Calculated properties

At the r²SCAN+rVV10 level, I-AuBr (#141) shows a conduction-band density-of-states effective mass of 0.20 m₀, an effective density of states in the conduction band at 300 K of 2.2e+18 per cm³, an E_CB2 − E_CB1 of 0.17 eV, an effective hole mass of 0.69 m₀, a hole density-of-states effective mass of 1.2 m₀ and a N_V (300 K) of 3.4e+19 per cm³.
When Al2Fe3Si3 (P-1) is measured, the hole mass is 0.7 m_e (polycrystal, 300 K, density-of-states mass from Seebeck coefficient and Hall density). At the DFT (r2SCAN) level, Al2Fe3Si3 (#2) shows a conduction-band density-of-states effective mass of 5.7 m₀, an effective density of states in the conduction band at 300 K of 3.4e+20 per cm³, an E_CB2 − E_CB1 of 0.06 eV, an effective hole mass of 0.69 m₀, a hole density-of-states effective mass of 1.3 m₀ and a N_V (300 K) of 3.6e+19 per cm³.
At the DFT (r2SCAN) level, Cr2Cs3HO8 (#12) shows a conduction-band density-of-states effective mass of 3.9 m₀, an effective density of states in the conduction band at 300 K of 1.9e+20 per cm³, an E_CB2 − E_CB1 of 0.22 eV, an effective hole mass of 12 m₀, a hole density-of-states effective mass of 20 m₀ and a N_V (300 K) of 2.2e+21 per cm³.
According to r²SCAN+U+rVV10, Br6IrKNi (#149) has a conduction-band density-of-states effective mass of 6.6 m₀, an effective density of states in the conduction band at 300 K of 4.2e+20 per cm³, a separation between the lowest conduction band and the next one of the same spin of 0.00 eV, an energy of the opposite-spin conduction band minimum above the CBM of 0.20 eV, an effective hole mass of 5.4 m₀ and a hole density-of-states effective mass of 7.0 m₀.
At the DFT (r2SCAN) level, As6Ca5Si2 (#55) shows a conduction-band density-of-states effective mass of 0.30 m₀, an effective density of states in the conduction band at 300 K of 4.1e+18 per cm³, an E_CB2 − E_CB1 of 0.18 eV, an effective hole mass of 0.46 m₀, a hole density-of-states effective mass of 1.9 m₀ and a N_V (300 K) of 6.4e+19 per cm³.
At the r²SCAN+rVV10 level, Cs3ScSe6Y2 (#12) shows a conduction-band density-of-states effective mass of 1.3 m₀, an effective density of states in the conduction band at 300 K of 3.7e+19 per cm³, an E_CB2 − E_CB1 of 0.37 eV, an effective hole mass of 0.76 m₀, a hole density-of-states effective mass of 1.4 m₀ and a N_V (300 K) of 4.3e+19 per cm³.
According to r²SCAN+rVV10, C14H9BrOS (#4) has a conduction-band density-of-states effective mass of 2.7 m₀, an effective density of states in the conduction band at 300 K of 1.1e+20 per cm³, an E_CB2 − E_CB1 of 0.00 eV, an effective hole mass of 10 m₀, a hole density-of-states effective mass of 13 m₀ and a N_V (300 K) of 1.1e+21 per cm³.
According to DFT (r2SCAN), La2TmInO6 (P21/c) has a conduction-band density-of-states effective mass of 0.58 m₀, an effective density of states in the conduction band at 300 K of 1.1e+19 per cm³, an E_CB2 − E_CB1 of 0.33 eV, an effective hole mass of 1.6 m₀, a hole density-of-states effective mass of 1.5 m₀ and a N_V (300 K) of 4.8e+19 per cm³.
At the DFT (r2SCAN) level, AlGaO4Zn (#74) shows a conduction-band density-of-states effective mass of 0.32 m₀, an effective density of states in the conduction band at 300 K of 4.4e+18 per cm³, an E_CB2 − E_CB1 of 3.04 eV, an effective hole mass of 2.1 m₀, a hole density-of-states effective mass of 6.6 m₀ and a N_V (300 K) of 4.3e+20 per cm³.
At the r²SCAN+U+rVV10 level, Cs2I6KV (#12) shows a conduction-band density-of-states effective mass of 3.6 m₀, an effective density of states in the conduction band at 300 K of 1.7e+20 per cm³, a separation between the lowest conduction band and the next one of the same spin of 0.94 eV, an energy of the opposite-spin conduction band minimum above the CBM of 1.26 eV, an effective hole mass of 1.7 m₀ and a hole density-of-states effective mass of 3.5 m₀.
At the r²SCAN+rVV10 level, C34H22N2S6 (#2) shows a conduction-band density-of-states effective mass of 5.2 m₀, an effective density of states in the conduction band at 300 K of 3e+20 per cm³, an E_CB2 − E_CB1 of 1.84 eV, an effective hole mass of 2.5 m₀, a hole density-of-states effective mass of 2.9 m₀ and a N_V (300 K) of 1.3e+20 per cm³.
At the r²SCAN+rVV10 level, Cl4Cu2RbTl (#23) shows a conduction-band density-of-states effective mass of 3.6 m₀, an effective density of states in the conduction band at 300 K of 1.7e+20 per cm³, an E_CB2 − E_CB1 of 1.05 eV, an effective hole mass of 1.9 m₀, a hole density-of-states effective mass of 1.8 m₀ and a N_V (300 K) of 6.3e+19 per cm³.
According to r²SCAN+U, CrF6Sr (#225) has a conduction-band density-of-states effective mass of 5.4 m₀, an effective density of states in the conduction band at 300 K of 3.1e+20 per cm³, a separation between the lowest conduction band and the next one of the same spin of 2.79 eV, an energy of the opposite-spin conduction band minimum above the CBM of 1.50 eV, an effective hole mass of 17 m₀ and a hole density-of-states effective mass of 14 m₀.
At the r²SCAN+U level, CoLa2MnO6 (#12) shows a conduction-band density-of-states effective mass of 0.95 m₀, an effective density of states in the conduction band at 300 K of 2.3e+19 per cm³, a separation between the lowest conduction band and the next one of the same spin of 1.32 eV, an energy of the opposite-spin conduction band minimum above the CBM of 0.74 eV, an effective hole mass of 0.67 m₀ and a hole density-of-states effective mass of 0.78 m₀.
According to r²SCAN+rVV10, C9H9N3O2 (#2) has a conduction-band density-of-states effective mass of 6.9 m₀, an effective density of states in the conduction band at 300 K of 4.6e+20 per cm³, an E_CB2 − E_CB1 of 0.11 eV, an effective hole mass of 14 m₀, a hole density-of-states effective mass of 12 m₀ and a N_V (300 K) of 1.1e+21 per cm³.
According to r²SCAN+rVV10, K2MgSnTe4 (#121) has a conduction-band density-of-states effective mass of 0.39 m₀, an effective density of states in the conduction band at 300 K of 6e+18 per cm³, an E_CB2 − E_CB1 of 2.14 eV, an effective hole mass of 0.72 m₀, a hole density-of-states effective mass of 2.0 m₀ and a N_V (300 K) of 7.4e+19 per cm³.